Computed values

Calculations on tetragonal CeO$_2$ (I4$_1$/amd) with DFT-PBE yield a calculated band gap of 1.7 eV. Experimentally, CeO2 (Fm-3m) has a band gap of 3.2 eV (bulk).

With vdW-DF-cx, we obtain for the (100) surface of orthorhombic Ta$_2$W (Fmmm) (9.7 Å slab) a calculated band gap of 0.0 eV.

With DFT-PBE, we obtain for the (0001) surface of rhombohedral InGaO$_3$ (R-3) (14.1 Å slab) a calculated band gap of 1.8 eV. As measured, bulk InGaO3 (β-Ga2O3 type, C2/m) has a band gap of 3.3 eV (approximate).

With DFT-r2SCAN, we obtain for the (110) surface of cubic LuAu$_2$In (Fm-3m) (4.9 Å slab) a calculated band gap of 0.0 eV.

With DFT-r2SCAN, we obtain for the (0001) surface of alpha-quartz BeF2 (P3121) (8.8 Å film) a calculated band gap of 8.0 eV.

Calculations on trigonal SnP (P-3m1) with DFT-PBE yield a calculated band gap of 0.0 eV.

Calculations on rhombohedral YGaO$_3$ (R-3c) with DFT-r2SCAN yield a calculated band gap of 4.4 eV.

With DFT (LDA), we obtain for monoclinic BiInTe$_3$ (C2/m) a calculated band gap of 0.0 eV.

Calculations on a nanosheet of trigonal PbGeCTe (P3m1) (thickness 1 layer) with DFT-PBE yield a calculated band gap of 0.0 eV.

With DFT (LDA), we obtain for a nanosheet of alpha-MoO$_3$ (Pnma) (2 ML) a calculated band gap of 1.2 eV. In the lab, bulk MoO3 (Pnma) shows a band gap of 2.8 eV (powder, diffuse reflectance).

Calculations on the (110) surface of AgInTe2 (I-42d) (4.5 Å film) with HSE06@PBE yield a calculated band gap of 2.3 eV. Experimentally, bulk AgInTe2 (I-42d) has a band gap of 1.0 eV (approximate).

Calculations on the (111) surface of Cs$_2$SnI$_6$ double perovskite (20.9 Å slab) with DFT-PBE yield a calculated band gap of 0.4 eV.

With AM05, we obtain for monoclinic Ga$_2$S$_3$ (Cc) a calculated band gap of 1.6 eV. In experiments on it, the band gap is 3.05 eV (monoclinic, single crystal, 300 K, thermoreflectance).

Calculations on rhombohedral Ba$_3$MgZn$_2$B$_3$O$_9$F$_3$ (R3) with r²SCAN0 yield a calculated band gap of 6.5 eV.

With HSE06@PBE, we obtain for monoclinic InGa$_2$AlAs$_4$ (Cm) a calculated band gap of 1.2 eV.

Calculations on the (11-20) surface of hexagonal PbSnSb$_2$ (P-6m2) (7.7 Å slab) with DFT-PBE yield a calculated band gap of 0.0 eV.